Computed values

| Crystal | Symmetry | Case | Method | Average volume per atom [Å³ per atom] | experiment |
|---|---|---|---|---|---|
| LiGaGe | P6_3mc, hexagonal | +2% biaxial strain parallel to (0001) | CHGNet 0.3.0 (machine-learned potential) | 18.5 | unstrained LiGaGe (P63mc): volume = 17.07 Å³/atom (diffraction) |
| LaBiAl2O6 | I-42m, tetragonal | +0.75% biaxial strain parallel to (001) | PBE | 11.2 | - |
| CdHg3Te4 | Cm, monoclinic | - | MACE-MPA-0 (machine-learned potential) | 37.0 | - |
| Ge3C | P3m1, trigonal | - | GFN1-xTB (tight binding) | 18.4 | - |